Simulation summary

Cu₈Ga [I4/mmm], -1% uniaxial strain along [001] by GFN1-xTB (tight binding) -> volume 14.5 Å³ per atom
Na₂ScTiO₄ [P2/m], +2.4% biaxial strain in the (001) plane by PBEsol -> volume 11.5 Å³ per atom
L12 VRh₃, -0.8% biaxial strain in the (001) plane by MS-PBEl -> volume 13.3 Å³ per atom [measured: unstrained VRh3 (Pm-3m): volume = 13.66 Å³/atom (diffraction)]
Mg₃NbAu₄ [P4/mmm], +2% biaxial strain in the (001) plane by HSE06 -> volume 17.7 Å³ per atom
RhIn [C2/m] by r2SCAN -> volume 17.0 Å³ per atom [measured: RhIn (Pm-3m): volume = 16.32 Å³/atom (diffraction)]
Ca₂Sc₃S₆ [C2/m] by MACE-MPA-0 (machine-learned potential) -> volume 21.7 Å³ per atom
ScPt₅As [P4/mmm] by HSE06 -> volume 16.1 Å³ per atom
IrPdGe [P4/nmm] by PBEsol -> volume 15.4 Å³ per atom
V3Ru2 [C2/m] by r2SCAN+rVV10 -> volume 13.1 Å³ per atom
UPd₂Sn₂ [I4/mmm] by MACE-MPA-0 (machine-learned potential) (remark: doubtful: it relaxed to a cell whose proportions differ from the given one's by over 8%) -> volume 22.2 Å³ per atom
Sr4Hf3O10 [I4/mmm], +1% biaxial strain in the (110) plane by r2SCAN -> volume 14.6 Å³ per atom
PtCo₂CuRuAl₅ [Cm], -1.5% uniaxial strain along [010] by r2SCAN -> volume 13.8 Å³ per atom